Computed values

| crystal | symmetry | system | lab value | method | remark | result |
|---|---|---|---|---|---|---|
| Zr2Nd2O7 | Fd-3m, no. 227 | - | formation enthalpy -967.24 kcal/mol (298 K) | MS2 | - | formation energy -3.54 eV per atom |
| Li2TiGeO5 | P4/nmm | - | - | DFT-HSE06 | - | formation energy -2.43 eV per atom |
| Heusler GaHfNi2 | - | - | a = 6.045 Å (diffraction) | DFT-r2SCAN | - | lattice constant a 6.016 Å |
| zinc-blende BeSe | F-43m | - | - | PBE0 | - | formation energy -0.94 eV per atom |
| CdI2-type VCl2 | P-3m1 | - | - | PET-OMATPES (a learned potential that was trained on r²SCAN), at its own relaxed structure and not DFT's | - | volume 23.2 Å³ per atom |
| blythite (Mn5Si3O12) | - | - | - | rev-vdW-DF2 | - | magnetic moment 0.15 μB per atom |
| Li2GeO3 | Cmc21, no. 36 | - | a = 9.634, b = 5.481, c = 4.843 Å (diffraction, on the paper's own axes) | vdW-DF2 | - | lattice constant a 9.718 Å; lattice constant b 5.550 Å; lattice constant c 5.017 Å |
| NaCl-type DyAs | - | - | - | rev-vdW-DF2 | 4f levels left out | calculated band gap 0.00 eV |
| cubic Mg2Ge | - | geometry optimized with r2SCAN | electronic permittivity 13.9 | DFT-HSE06 | on the structure from r²SCAN | electronic permittivity 13.4 |
| HgBa2S5 | Pnma, no. 62 | - | a = 12.19, b = 8.677, c = 8.371 Å (293 K, diffraction, on the paper's own axes) | optB86b-vdW | - | lattice constant a 12.173 Å; lattice constant b 8.591 Å; lattice constant c 8.324 Å |
| rock-salt YbSe | Fm-3m | on the r2SCAN+rVV10 structure | bulk modulus 61 GPa (powder, high-pressure X-ray diffraction) | RPA | - | bulk modulus 57 GPa |
| α-LiBO2 | - | - | formation enthalpy -2.6409 eV/atom (298.15 K) | r²SCAN+D3 | - | formation energy -2.57 eV per atom |
| γ-CuI | F-43m | - | volume 29.08 Å³/atom (diffraction) | r²SCAN+D4 | - | volume 26.9 Å³ per atom |
| MoSi2-type Al2Os | - | - | - | DFT-r2SCAN | - | volume 13.8 Å³ per atom |
| xenotime TmPO4 | - | - | Young's modulus 162 GPa (polycrystal, 98% dense), Poisson's ratio 0.303 (polycrystal, 98% dense) | r²SCANh | - | isotropic shear modulus 77.5 GPa; isotropic Young's modulus 201 GPa; isotropic Poisson's ratio 0.300; elastic constant C11 315 GPa; elastic constant C12 34.8 GPa; elastic constant C13 109 GPa |
| Au2LaGe2 | I4/mmm, no. 139 | - | - | DFT (LDA) | - | volume 19.9 Å³ per atom |